Calculated properties

crystal & space group & case & experimental value & functional & result \\
\hline
CdHgSSe & R3m & -1% biaxial strain in the (0001) plane & - & revPBE & wavenumber of the lowest-lying optical phonon at the Brillouin zone centre (negative if imaginary) 26.41 cm⁻¹ \\
LuSc3Ga2Al2O12 & R3 & +2.4% uniaxial strain along [0001] & - & SevenNet-0 (machine-learned potential) & wavenumber of the lowest-lying optical phonon at the Brillouin zone centre (negative if imaginary) 112.2 cm⁻¹ \\
RuSe₂ & Pnnm & - & - & DFT-PBEsol & wavenumber of the lowest-lying optical phonon at the Brillouin zone centre (negative if imaginary) 125.7 cm⁻¹ \\
PbGeC₂ & P4̄m2 & on the lattice of PbSiC2 & - & DFT-PBEsol & wavenumber of the lowest-lying optical phonon at the Brillouin zone centre (negative if imaginary) 133.7 cm⁻¹ \\
W₃MoS₈ & P6̄m2 & +0.5% uniaxial strain along [1-100] & - & PBE+D3(BJ) & wavenumber of the lowest-lying optical phonon at the Brillouin zone centre (negative if imaginary) 20.26 cm⁻¹ \\
C & Fd3̄m & +1.8% shear strain between [110] and [001] & unstrained C (Fd-3m): electronic permittivity = 5.7; unstrained C (diamond, Fd-3m): refractive index = 2.42 (visible light) & DFT-PBEsol & wavenumber of the lowest-lying optical phonon at the Brillouin zone centre (negative if imaginary) 1286 cm⁻¹; mean electronic dielectric constant ε_∞ 5.846; mean long-wavelength refractive index 2.418 \\
rock-salt LaP & Fm3̄m & +3% biaxial strain in the (001) plane & - & PBE+D3(BJ) & wavenumber of the lowest-lying optical phonon at the Brillouin zone centre (negative if imaginary) 133.1 cm⁻¹ \\
InTe & - & sheet & - & r2SCAN+D4+SOC & wavenumber of the lowest-lying optical phonon at the Brillouin zone centre (negative if imaginary) 32.50 cm⁻¹ \\
CdCl₂ & - & free-standing 2D crystal & - & SevenNet-0 (machine-learned potential) & wavenumber of the lowest-lying optical phonon at the Brillouin zone centre (negative if imaginary) 107.9 cm⁻¹ \\
ZnHfP₂ & R3m & at 1 GPa & - & DFT-PBE & wavenumber of the lowest-lying optical phonon at the Brillouin zone centre (negative if imaginary) 44.57 cm⁻¹ \\
In2GaPAs2 & Cm & - & - & DFT (LDA) & wavenumber of the lowest-lying optical phonon at the Brillouin zone centre (negative if imaginary) 57.47 cm⁻¹ \\
SnGeO₄ & Cmmm & on the lattice of TiGeO4 & - & DFT-PBEsol & wavenumber of the lowest-lying optical phonon at the Brillouin zone centre (negative if imaginary) -60.63 cm⁻¹; mean electronic dielectric constant ε_∞ 4.118; mean long-wavelength refractive index 2.029 \\
HgZnSSe & R3m & at 1 GPa & - & DFT-PBE & wavenumber of the lowest-lying optical phonon at the Brillouin zone centre (negative if imaginary) 31.84 cm⁻¹ \\
BaSrTi₂O₆ & Amm2 & -2.4% biaxial strain in the (001) plane & - & DFT-PBEsol & wavenumber of the lowest-lying optical phonon at the Brillouin zone centre (negative if imaginary) 101.2 cm⁻¹ \\
ZrS₂ & P3̄m1 & -0.75% biaxial strain in the (0001) plane & unstrained ZrS2 (CdI2 type, P-3m1): electronic permittivity = 9.23 (in the basal plane, 298 K, infrared reflectance) & PBE+D3(BJ) & wavenumber of the lowest-lying optical phonon at the Brillouin zone centre (negative if imaginary) 157.8 cm⁻¹; mean electronic dielectric constant ε_∞ 10.43 \\
chalcopyrite AgGaS₂ & - & - & - & DFT-PBEsol & wavenumber of the lowest-lying optical phonon at the Brillouin zone centre (negative if imaginary) 34.96 cm⁻¹ \\